First-principles data

Li2H in R-3m; optB86b-vdW; density ρ: 0.71 g/cm^3; decomposition energy ΔEd (compound minus competing phases): 47 meV atom⁻¹; density of states at the Fermi level: 0.19 per eV per atom
Na3AlNb2O6 in R-3m; r2SCAN meta-GGA; formation energy: -2.57 eV atom⁻¹
Zn4NiS5 in C2; r2SCAN meta-GGA; formation energy: -0.84 eV atom⁻¹
CoNi6Zn in Fm-3m; r2SCAN meta-GGA; site magnetic moment (max.): 2.12 μ_B; saturation magnetic polarisation Js: 0.77 T; abs((N_↑ − N_↓)/(N_↑ + N_↓)) at EF: 62 %; lowest energy among non-FM spin configurations, referenced to FM: 48 meV per magnetic atom
LiMg2Nb3B12 in P6/mmm, spin-orbit: if heavy; r2SCAN meta-GGA; ω_log: 43.5 meV; defect-free London length λL calculated with r2SCAN, including the spin-orbit correction if any: 43 nm; r2SCAN superconducting coherence length in the clean limit, including any spin-orbit correction: 2408 nm; electron–phonon coupling constant times mean square phonon energy (r2SCAN, including any spin–orbit correction): 1142 meV²
ordered Mg0.8Cd0.2Sb2 in I4_1; r²SCAN+rVV10; formation energy: -0.20 eV atom⁻¹
LuCu2ScS4 in P3m1; r2SCAN meta-GGA; bulk modulus B: 87 GPa
Fe7Ge in Im-3m; r2SCAN meta-GGA; formation energy: -0.05 eV atom⁻¹
dicobalt boride (Co2B) in I4/mcm; r2SCAN meta-GGA; formation energy: -0.18 eV atom⁻¹
sodium hexafluorohafnate (Na2HfF6) in P-3m1, (11-21) facet; r2SCAN meta-GGA; ionization potential: 9.04 eV
Cs3KO in P63/mmc; DFT (PBEsol); calculated band-gap energy: 0.00 eV
Cu2MgGeO4 in P2/m; DFT (PBEsol); magnetization M: 0.00 μB per atom
LiB in P63/mmc, (10-10) surface; r2SCAN meta-GGA; surface energy: 0.68 J/m²
ordered Sn0.25Ge0.5Si0.25 in I-42d; AMSET without the carriers' screening of phonons (r²SCAN's bands fitted to HSE06's, with spin-orbit coupling); ratio of POP to total scattering rate for holes in the pristine crystal at T = 300 K: 70 %; AMSET p-type PF_best/PF_worst at 300 K and the optimal doping for the best axis: 1.1; maximum p-type power factor along the best axis at 300 K from AMSET: 38.0 μW/(cm K²); AMSET-predicted p-type electrical conductivity at a carrier density of 10¹⁹ cm⁻³ and T = 300 K: 624 S/cm; hole mobility at p = 10¹⁹ cm⁻³ and 300 K (AMSET): 390 cm2/V·s
Be12SiB6 in Pmm2; r²SCAN, from the optical spectrum; Drude plasma frequency: 4.04 eV
FeAl2N3 in I-4m2; r2SCAN meta-GGA; density ρ: 3.94 g/cm^3; decomposition energy ΔEd (compound minus competing phases): 48 meV atom⁻¹; E_coh per atom: 5.46 eV atom⁻¹
KBa5Ru2H12OF in P4/m; HSE06 hybrid DFT; calculated lowest direct bandgap: 3.60 eV
Y3Zr9Pt9Au3Sb16 in P1; HSE06 hybrid DFT; calculated lowest direct bandgap: 1.06 eV; calculated SOC-corrected band gap: 0.88 eV
Ti6PtPb in Pm-3; r2SCAN meta-GGA (remark: the magnetic order is undecided); site magnetic moment (max.): 0.22 μ_B; saturation magnetic polarisation Js: 0.00 T; abs((N_↑ − N_↓)/(N_↑ + N_↓)) at EF: 0.00 %; lowest energy among non-FM spin configurations, referenced to FM: -1 meV per magnetic atom
tetragonal strontium disilicide, spin-orbit: if heavy; r2SCAN meta-GGA; Allen-Dynes logarithmic average frequency ωln (r2SCAN, any SOC correction included): 21.0 meV; defect-free London length λL calculated with r2SCAN, including the spin-orbit correction if any: 64 nm; r2SCAN superconducting coherence length in the clean limit, including any spin-orbit correction: 1917 nm; electron–phonon coupling constant times mean square phonon energy (r2SCAN, including any spin–orbit correction): 265 meV²
Sr2GeAs4 in I-42d; r²SCAN+rVV10; shear modulus of elasticity: 17 GPa; elastic modulus (E): 46 GPa
(103) Ba3Ag4Ga4 surface in Immm; r2SCAN meta-GGA; surface energy: 0.64 J/m²
MgSnO2F2 in Pca21; HSE06 hybrid DFT; calculated lowest direct bandgap: 4.37 eV
Ga2AlN3 in Imm2; HSE06 hybrid DFT; calculated lowest direct bandgap: 3.77 eV; calculated SOC-corrected band gap: 3.77 eV; density ρ: 5.23 g/cm^3; decomposition energy ΔEd (compound minus competing phases): 15 meV atom⁻¹ [observed: Ga2AlN3 (alloy, P63mc): band gap = 4.09 eV (film, photoluminescence peak)]